Simulation summary

Calculations on NH4I [Imm2, no. 44] with DFT (PBEsol) yield a volume of 16.0 Å³ per atom.

With HSE06 hybrid DFT, we obtain for LaSbO4 [I41/a, no. 88] a volume of 14.3 Å³ per atom.

With DFT (PBEsol), we obtain for MnInAl [P42/mmc, no. 131] (remark: not the ground state) a volume of 17.9 Å³ per atom.

Calculations on TaAu5 [C2/m, no. 12] with HSE06 hybrid DFT yield a volume of 17.6 Å³ per atom.

With HSE06 hybrid DFT, we obtain for ordered Zn0.2Hg0.8S0.2Se0.2Te0.6 [Cm, no. 8] a volume of 30.6 Å³ per atom.

With DFT-LDA, we obtain for Cd2HgSTe2 [Imm2, no. 44] a volume of 29.7 Å³ per atom.

With PET-OMAD-S (machine-learned potential), we obtain for Pt2AgAu5 [I4/mmm] a volume of 16.3 Å³ per atom.

With BEEF-vdW, we obtain for ordered Cd0.75Zn0.25S0.75Te0.25 [P3m1, no. 156] (biaxial ε_∥ = -1.5%, (0001) plane) a volume of 26.9 Å³ per atom.

With optPBE-vdW, we obtain for Rb2MgGeO4 [I-4, no. 82] a volume of 17.2 Å³ per atom.

With GAM, we obtain for ZrAl7 [Fm-3m, no. 225] a volume of 16.3 Å³ per atom.

With PET-OMat-S (machine-learned potential), we obtain for In4GaBP6 [C222, no. 21] a volume of 22.5 Å³ per atom.

With PET-MAD-S 1.6 (machine-learned potential), we obtain for InAl3O6 [R-3] a volume of 10.0 Å³ per atom.

With DFT (PBEsol), we obtain for MgPb2SnTeS3 [Pm, no. 6] a volume of 25.5 Å³ per atom.

Calculations on B8 AlAs with BEEF-vdW yield a volume of 18.7 Å³ per atom. Measurements on AlAs (F-43m) find a volume of 22.67 Å³/atom (diffraction).

With DFT (PBEsol), we obtain for Au5Cu [Pmmm, no. 47] a volume of 16.1 Å³ per atom.

With DFT-LDA, we obtain for PbSe2 [I4/mcm, no. 140] a volume of 25.5 Å³ per atom.

With r2SCAN+SOC, we obtain for RuO2 [P42/mnm, no. 136] (+1.5% [100] uniaxial strain) a volume of 10.4 Å³ per atom. Measurements on unstrained RuO2 (P42/mnm) find a volume of 10.46 Å³/atom (diffraction).

With r2SCAN+D3(BJ), we obtain for VTiS3Se [P3m1, no. 156] a volume of 18.9 Å³ per atom.

With PET-MAD-S 1.6+D3(BJ) (machine-learned potential), we obtain for Ag2ZrCl6 [R-3] (+2% biaxial strain in the (0001) plane) a volume of 25.0 Å³ per atom.

Calculations on CsLaSeTe [R3m] with MS-B86bl yield a volume of 41.2 Å³ per atom.

With PET-OMAD-S (machine-learned potential), we obtain for Ta2O5 [Cmmm, no. 65] a volume of 13.8 Å³ per atom. In the lab, Ta2O5 (Pmmm) shows a volume of 12.73 Å³/atom (diffraction).

Calculations on K2TlAsI6 [R3, no. 146] with DFT (PBEsol) yield a volume of 42.1 Å³ per atom.

Calculations on Mo2PdIr5 [Amm2, no. 38] with r2SCAN meta-GGA yield a volume of 14.4 Å³ per atom.

Calculations on chalcopyrite CdSiP2 (biaxial ε_∥ = -0.5%, (001) plane) with r2SCAN meta-GGA yield a volume of 21.1 Å³ per atom.